{"compound": "SnPbGe2Se2S2", "space_group": "Pm", "method": "rVV10", "volume [Å³ per atom]": 25.6}
{"compound": "lanthanum orthotantalate (LaTaO4)", "space_group": "P2/c", "method": "PBEsol", "volume [Å³ per atom]": 13.5, "experimental value": "LaTaO4 (Cmc21): volume = 13.61 Å³/atom (diffraction)"}
{"compound": "bismoclite (bismuthyl chloride)", "method": "PBE+D4", "volume [Å³ per atom]": 18.6, "experimental value": "volume = 18.52 Å³/atom (diffraction)"}
{"compound": "InGa2Sn3", "space_group": "I-4m2", "method": "PBE", "volume [Å³ per atom]": 25.5}
{"compound": "SnSi5GeC5", "space_group": "Pm", "method": "PBE", "volume [Å³ per atom]": 13.0}
{"compound": "Li16Nb2P8O", "space_group": "R-3", "method": "MACE-MPA-0 (machine-learned potential)", "volume [Å³ per atom]": 16.0}
{"compound": "CsK3Ag2Bi2", "space_group": "Pm", "method": "PBE", "volume [Å³ per atom]": 39.5}
{"compound": "KNa2AuO", "space_group": "P4/mmm", "method": "PBE", "volume [Å³ per atom]": 23.0}
{"compound": "europium titanium oxide (EuTiO3)", "space_group": "Pm-3m", "method": "PBEsol", "volume [Å³ per atom]": 11.7, "experimental value": "volume = 11.91 Å³/atom (diffraction)"}
{"compound": "SrCaHf2O6", "space_group": "I-42m", "method": "MACE-MPA-0 (machine-learned potential)", "volume [Å³ per atom]": 13.5}
{"compound": "dicalcium cuprate (Ca2CuO3)", "space_group": "Immm", "method": "PBEsol", "volume [Å³ per atom]": 12.3, "experimental value": "volume = 12.56 Å³/atom (diffraction)"}
{"compound": "GeSiN2O", "space_group": "P21", "method": "PET-OMat-S (machine-learned potential)", "volume [Å³ per atom]": 13.2}
{"compound": "InGaTe2", "space_group": "R-3m", "method": "PBE", "volume [Å³ per atom]": 29.0}
{"compound": "CsPbBr3", "space_group": "I4/mcm", "method": "PET-OMAD-S (machine-learned potential)", "volume [Å³ per atom]": 39.1, "experimental value": "CsPbBr3 (Pnma): volume = 39.66 Å³/atom (293 K, diffraction)"}
{"compound": "Ta2Ti2P3N", "space_group": "I4/mmm", "method": "LDA", "volume [Å³ per atom]": 14.1}
{"compound": "In6Te3Se2S", "space_group": "Cm", "method": "PBE+D3(BJ)", "volume [Å³ per atom]": 28.0}
{"compound": "Hf2Zr2SiN3", "space_group": "C2/m", "method": "MACE-MPA-0 (machine-learned potential)", "remark": "doubtful", "volume [Å³ per atom]": 13.6}
{"compound": "ZrSnO4", "space_group": "P21/c", "method": "PBEsol", "volume [Å³ per atom]": 11.4}
{"compound": "Ti2SiGe3", "space_group": "C2", "method": "PBE", "volume [Å³ per atom]": 15.6}
{"compound": "manganese metastannate (MnSnO3)", "space_group": "R32", "method": "PBEsol", "remark": "not the ground state", "volume [Å³ per atom]": 11.9, "experimental value": "MnSnO3 (R-3): volume = 12.02 Å³/atom (diffraction)"}
{"compound": "NiCu6", "space_group": "C2/m", "method": "PET-OMat-S (machine-learned potential)", "volume [Å³ per atom]": 11.6}
{"compound": "SnSiGe2O8", "space_group": "Immm", "method": "r2SCAN", "volume [Å³ per atom]": 9.6}
{"compound": "hcp cadmium metal", "method": "PBEsol", "volume [Å³ per atom]": 21.0, "experimental value": "volume = 21.59 Å³/atom (diffraction)"}
{"compound": "In2AlBSb4", "space_group": "Pmm2", "method": "MACE-MPA-0 (machine-learned potential)", "volume [Å³ per atom]": 29.7}
{"compound": "Cu2InAlO4", "space_group": "P-3m1", "method": "PBE", "volume [Å³ per atom]": 12.2}
{"compound": "strontium hydride fluoride (SrHF)", "space_group": "F-43m", "method": "PET-MAD-S 1.6 (machine-learned potential)", "volume [Å³ per atom]": 16.2}
{"compound": "ordered InAs0.75P0.25", "space_group": "P-43m", "method": "LDA", "volume [Å³ per atom]": 26.7}
{"compound": "Tl3Zn", "space_group": "Imm2", "method": "PET-MAD-S 1.6 (machine-learned potential)", "volume [Å³ per atom]": 27.3}
{"compound": "Cd3Zn2S3Se2", "space_group": "R3m", "method": "PBEsol", "volume [Å³ per atom]": 23.8}
{"compound": "rock-salt RbCl", "space_group": "Fm-3m", "method": "PET-OMAD-S (machine-learned potential)", "volume [Å³ per atom]": 35.0, "experimental value": "volume = 35.60 Å³/atom (diffraction)"}
{"compound": "Rb2FCl", "space_group": "Pma2", "method": "PBE", "volume [Å³ per atom]": 33.0}
{"compound": "hexagonal WO3", "space_group": "P6/mmm", "method": "r2SCAN", "volume [Å³ per atom]": 14.9, "experimental value": "volume = 14.99 Å³/atom (diffraction)"}